{"compound": "AgCdInSe3", "space_group": "Cm", "method": "r2SCAN+rVV10", "net spin moment [μB/atom]": 0.00}
{"compound": "C15 LuRh2", "method": "r2SCAN", "bulk modulus B0 [GPa]": 179}
{"compound": "Ni3Cu6Ag2Au2Al6", "space_group": "I4/mmm", "method": "r2SCAN", "shear modulus G [GPa]": 48, "E [GPa]": 129}
{"compound": "ordered Cd0.8Zn0.2O", "space_group": "R3m", "method": "r2SCAN", "atomic volume [Å³ per atom]": 15.3}
{"compound": "Ac2O3", "space_group": "Ia-3", "system": "(111) surface", "method": "r2SCAN", "ionization potential (semilocal DFT) [eV]": 4.81, "χ (semilocal DFT) [eV]": 1.77}
{"compound": "Y3Ir3Al", "space_group": "Cmcm", "method": "r2SCAN", "shear modulus G [GPa]": 37, "E [GPa]": 100}
{"compound": "Zr2TaGa", "space_group": "Fm-3m", "method": "r2SCAN", "shear modulus G [GPa]": 37, "E [GPa]": 102}
{"compound": "MgAl2O4", "space_group": "Cmcm", "method": "HSE06", "remark": "without LO-TO splitting", "highest phonon wavenumber at q = 0 (without LO–TO splitting) [cm-1]": 809, "experiment": "MgAl2O4 (cubic spinel, Fd-3m): highest zone-centre phonon 768 cm⁻¹ (single crystal, confocal Raman)"}
{"compound": "Ag3Cd2ScSn12Te18", "space_group": "P2/m", "system": "(010) surface", "method": "r2SCAN", "surface energy σ [J/m^2]": 0.29}
{"compound": "α-BaTi(PO4)2", "method": "r2SCAN", "computed VBM–CBM gap [eV]": 3.14, "experiment": "BaTi(PO4)2 (phase not stated): band gap 3.8 eV (298 K)"}
{"compound": "NiCr2O4", "space_group": "P4_32_12", "method": "r2SCAN+U", "bulk modulus B0 [GPa]": 185, "experiment": "NiCr2O4 (I41/amd): bulk modulus 183 GPa (powder, 300 K, synchrotron XRD in helium-loaded diamond-anvil cell)"}
{"compound": "CsSnGeSiP3", "space_group": "C2/m", "method": "r2SCAN+rVV10", "ρ_calc [g/cm³]": 3.88, "energy relative to the most stable decomposition products [meV atom⁻¹]": 33, "E_coh [eV/atom]": 3.70}